Task: estimate the GGA-PBEsol result for Cr2Co2SiGe [P-3m1] (4 + 4 superlattice).
Answer: density ρ 7.801 g/cm3, mean distance to the closest neighbouring atom 2.361 Å, length of lattice vector a 4.003 Å, lattice constant c 19.79 Å, Ge–neighbour distance averaged over the 11 closest atoms 2.529 Å and Si–neighbour distance averaged over the 11 closest atoms 2.492 Å

Task: estimate the r2SCAN meta-GGA result for NbVC2 [Pmmn] ((2+2) SL).
Answer: density ρ 6.861 g/cm3, mean distance to the closest neighbouring atom 2.120 Å, length of lattice vector a 3.063 Å, unit-cell parameter b 4.344 Å, lattice constant c 6.107 Å and Nb–neighbour distance averaged over the 6 closest atoms 2.198 Å

Task: estimate the r2SCAN meta-GGA result for Pb3Se2I2 [C2/m].
Answer: density ρ 6.557 g/cm3, mean distance to the closest neighbouring atom 3.018 Å, length of lattice vector a 14.52 Å, unit-cell parameter b 4.412 Å, lattice constant c 8.273 Å and β angle of the conventional unit cell 99.09 degrees

Task: estimate the HSE06 hybrid DFT result for Mg2Hg4S4TeSe [Cm].
Answer: density ρ 6.085 g/cm3, mean distance to the closest neighbouring atom 2.526 Å, length of lattice vector a 7.349 Å, unit-cell parameter b 12.68 Å, lattice constant c 7.348 Å and β angle of the conventional unit cell 109.0 degrees

Q: What does r2SCAN meta-GGA give for CuNiO2 [Pmmm] (3 + 3 superlattice)?
A: The density ρ is 6.299 g/cm3, the mean distance to the closest neighbouring atom is 1.890 Å, the length of lattice vector a is 2.799 Å, the unit-cell parameter b is 2.871 Å, the lattice constant c is 15.18 Å and the Cu–neighbour distance averaged over the 4 closest atoms is 1.929 Å.

Task: estimate the r2SCAN meta-GGA result for Al [Cmcm].
Answer: density ρ 2.608 g/cm3, mean distance to the closest neighbouring atom 2.745 Å, length of lattice vector a 2.800 Å, unit-cell parameter b 8.585 Å, lattice constant c 2.859 Å and Al–neighbour distance averaged over the 8 closest atoms 2.783 Å
Experiment gives Al (phase not stated) a density of 2.7 g/cm³ (4.2 K, 99.7% purity).

Q: What does r2SCAN meta-GGA give for La2FeRuGe2 [P-4m2] ((1+1) SL)?
A: The density ρ is 7.482 g/cm3, the mean distance to the closest neighbouring atom is 2.660 Å, the length of lattice vector a is 4.275 Å, the lattice constant c is 7.042 Å, the Ru–neighbour distance averaged over the 4 closest atoms is 2.474 Å and the Fe–neighbour distance averaged over the 4 closest atoms is 2.474 Å.

Task: estimate the r2SCAN meta-GGA result for TaMoV2C2 [Pm].
Answer: density ρ 9.316 g/cm3, mean distance to the closest neighbouring atom 2.064 Å, length of lattice vector a 4.666 Å, unit-cell parameter b 2.963 Å, lattice constant c 5.199 Å and β angle of the conventional unit cell 92.82 degrees

Q: What does HSE06 hybrid DFT give for SrSbO2Br [P21/m]?
A: The density ρ is 4.713 g/cm3, the mean distance to the closest neighbouring atom is 2.309 Å, the length of lattice vector a is 7.204 Å, the unit-cell parameter b is 4.184 Å, the lattice constant c is 7.731 Å and the β angle of the conventional unit cell is 103.7 degrees.

Task: estimate the HSE06 hybrid DFT result for SrYO2Br [I4mm].
Answer: density ρ 4.470 g/cm3, mean distance to the closest neighbouring atom 2.495 Å, length of lattice vector a 4.044 Å, lattice constant c 13.10 Å and Br–neighbour distance averaged over the 22 closest atoms 3.847 Å

Task: estimate the GGA-PBEsol result for BaCaAu6Ga2 [P4mm] ((2+2) SL).
Answer: density ρ 11.36 g/cm3, mean distance to the closest neighbouring atom 2.689 Å, length of lattice vector a 4.502 Å, lattice constant c 21.62 Å, Ba–neighbour distance averaged over the 18 closest atoms 3.589 Å and Ca–neighbour distance averaged over the 18 closest atoms 3.505 Å

Task: estimate the rev-vdW-DF2 result for 1T-VTe2 [P-3m1].
Answer: density ρ 6.850 g/cm3, mean distance to the closest neighbouring atom 2.694 Å, length of lattice vector a 3.617 Å, lattice constant c 6.551 Å and V–neighbour distance averaged over the 6 closest atoms 2.694 Å
As measured, it has a = 3.689, c = 6.405 Å (CdI2 type).

Q: What does GGA-PBEsol give for Ga2AsSb [R-3m]?
A: The density ρ is 6.688 g/cm3, the mean distance to the closest neighbouring atom is 2.699 Å, the length of lattice vector a is 3.800 Å, the lattice constant c is 20.02 Å and the As–neighbour distance averaged over the 6 closest atoms is 2.637 Å.

Task: estimate the r2SCAN meta-GGA result for CuNiAlB2 [Cmmm] ((2+2) SL).
Answer: density ρ 5.743 g/cm3, mean distance to the closest neighbouring atom 2.004 Å, length of lattice vector a 2.995 Å, unit-cell parameter b 10.63 Å, lattice constant c 12.41 Å and Ni–neighbour distance averaged over the 6 closest atoms 2.202 Å

Q: What does r2SCAN meta-GGA give for wolframite-type MnMoO4 [P2/c] (remark: not the ground state)?
A: The density ρ is 5.283 g/cm3, the mean distance to the closest neighbouring atom is 1.873 Å, the length of lattice vector a is 4.757 Å, the unit-cell parameter b is 5.731 Å, the lattice constant c is 4.955 Å and the β angle of the conventional unit cell is 90.58 degrees.
In experiments on MnMoO4 (monoclinic, C2/m), the density is 4.05 g/cm³ (298 K).

Q: What does r2SCAN meta-GGA give for Lu2NAs [R-3m]?
A: The density ρ is 10.31 g/cm3, the mean distance to the closest neighbouring atom is 2.542 Å, the length of lattice vector a is 3.635 Å, the lattice constant c is 18.53 Å and the Lu–neighbour distance averaged over the 3 closest atoms is 2.470 Å.

Task: estimate the r2SCAN meta-GGA result for Hf2Al3 [Fdd2].
Answer: density ρ 8.127 g/cm3, mean distance to the closest neighbouring atom 2.709 Å, length of lattice vector a 9.479 Å, unit-cell parameter b 13.75 Å, lattice constant c 5.494 Å and Hf–neighbour distance averaged over the 13 closest atoms 3.059 Å
Experiment gives it a density of 8.036 g/cm³ (X-ray) and a = 9.529, b = 13.763, c = 5.522 Å (on the paper's own axes).

Q: What does r2SCAN meta-GGA give for BaSrPb4 [P21/m] ((2+2) SL)?
A: The density ρ is 7.983 g/cm3, the mean distance to the closest neighbouring atom is 3.205 Å, the length of lattice vector a is 5.369 Å, the unit-cell parameter b is 4.909 Å, the lattice constant c is 16.63 Å and the β angle of the conventional unit cell is 90.92 degrees.

Task: estimate the GGA-PBEsol result for MnFeB [P4/nbm] ((2+2) SL).
Answer: density ρ 7.896 g/cm3, mean distance to the closest neighbouring atom 2.098 Å, length of lattice vector a 4.990 Å, lattice constant c 8.214 Å, Mn–neighbour distance averaged over the 15 closest atoms 2.441 Å and Fe–neighbour distance averaged over the 15 closest atoms 2.447 Å

Task: estimate the HSE06 hybrid DFT result for CaMg2Se3 [P-3m1].
Answer: density ρ 4.062 g/cm3, mean distance to the closest neighbouring atom 2.779 Å, length of lattice vector a 3.972 Å, lattice constant c 9.742 Å and Se–neighbour distance averaged over the 6 closest atoms 2.812 Å

Q: What does rVV10 give for HfVSe2S2 [P3m1] ((4+4) SL)?
A: The density ρ is 5.720 g/cm3, the mean distance to the closest neighbouring atom is 2.554 Å, the length of lattice vector a is 3.576 Å, the lattice constant c is 23.67 Å, the Se–neighbour distance averaged over the 3 closest atoms is 2.609 Å and the S–neighbour distance averaged over the 3 closest atoms is 2.501 Å.

Task: estimate the HSE06 hybrid DFT result for MgAsP [I212121] ((1+1) SL).
Answer: density ρ 3.182 g/cm3, mean distance to the closest neighbouring atom 2.412 Å, length of lattice vector a 4.485 Å, unit-cell parameter b 7.532 Å, lattice constant c 8.045 Å and As–neighbour distance averaged over the 4 closest atoms 2.504 Å

Task: estimate the r2SCAN meta-GGA result for Sr2LiAgIn4Sn2 [Amm2] ((1+1) SL).
Answer: density ρ 6.099 g/cm3, mean distance to the closest neighbouring atom 2.903 Å, length of lattice vector a 6.577 Å, unit-cell parameter b 6.542 Å, lattice constant c 12.49 Å and Ag–neighbour distance averaged over the 5 closest atoms 2.816 Å

Task: estimate the r2SCAN meta-GGA result for Nb2Mo2C3 [R3m] ((4+4) SL).
Answer: density ρ 8.222 g/cm3, mean distance to the closest neighbouring atom 2.157 Å, length of lattice vector a 3.124 Å, lattice constant c 59.32 Å, Mo–neighbour distance averaged over the 3 closest atoms 2.132 Å and Nb–neighbour distance averaged over the 3 closest atoms 2.188 Å

Q: What does GGA-PBEsol give for LiLa2AuO2S2 [P-4m2]?
A: The density ρ is 6.910 g/cm3, the mean distance to the closest neighbouring atom is 2.442 Å, the length of lattice vector a is 4.012 Å, the lattice constant c is 8.625 Å and the S–neighbour distance averaged over the 4 closest atoms is 2.531 Å.

Task: estimate the GGA-PBEsol result for HfPtCo2Ni2 [Imm2] (3 + 3 superlattice).
Answer: density ρ 13.57 g/cm3, mean distance to the closest neighbouring atom 2.477 Å, length of lattice vector a 4.693 Å, unit-cell parameter b 4.733 Å, lattice constant c 20.12 Å and Ni–neighbour distance averaged over the 6 closest atoms 2.365 Å

Q: What does GGA-PBEsol give for PtAuNiGa [P4/nmm] ((1+1) SL)?
A: The density ρ is 15.34 g/cm3, the mean distance to the closest neighbouring atom is 2.646 Å, the length of lattice vector a is 3.933 Å, the lattice constant c is 7.284 Å, the Pt–neighbour distance averaged over the 12 closest atoms is 2.679 Å and the Au–neighbour distance averaged over the 12 closest atoms is 2.749 Å.

Q: What does r2SCAN meta-GGA give for Ti2CrWMn2 [P4mm] ((1+1) SL)?
A: The density ρ is 9.188 g/cm3, the mean distance to the closest neighbouring atom is 2.523 Å, the length of lattice vector a is 2.943 Å, the lattice constant c is 9.210 Å, the W–neighbour distance averaged over the 14 closest atoms is 2.799 Å and the Cr–neighbour distance averaged over the 14 closest atoms is 2.720 Å.

Task: estimate the r2SCAN meta-GGA result for Sc4Mn2Fe2Si3Ge [Pm] (2 + 2 superlattice).
Answer: density ρ 4.729 g/cm3, mean distance to the closest neighbouring atom 2.572 Å, length of lattice vector a 6.678 Å, unit-cell parameter b 3.826 Å, lattice constant c 7.675 Å and β angle of the conventional unit cell 90.31 degrees

Task: estimate the r2SCAN meta-GGA result for Ca6Mg2CN [P4/mmm] ((1+1) SL).
Answer: density ρ 1.992 g/cm3, mean distance to the closest neighbouring atom 2.730 Å, length of lattice vector a 5.091 Å, lattice constant c 10.13 Å, N–neighbour distance averaged over the 6 closest atoms 2.520 Å and C–neighbour distance averaged over the 6 closest atoms 2.563 Å

Q: What does r2SCAN meta-GGA give for Cu3Ag3Al2 [P21/m] ((2+2) SL)?
A: The density ρ is 8.153 g/cm3, the mean distance to the closest neighbouring atom is 2.601 Å, the length of lattice vector a is 4.771 Å, the unit-cell parameter b is 5.501 Å, the lattice constant c is 8.818 Å and the β angle of the conventional unit cell is 90.05 degrees.

Task: estimate the HSE06 hybrid DFT result for GaPO4 [I-4].
Answer: density ρ 2.952 g/cm3, mean distance to the closest neighbouring atom 1.575 Å, length of lattice vector a 4.987 Å, lattice constant c 7.451 Å and P–neighbour distance averaged over the 4 closest atoms 1.526 Å
Measurements on GaPO4 (trigonal (quartz form), P3121) find a density of 3.54 g/cm³ (X-ray density).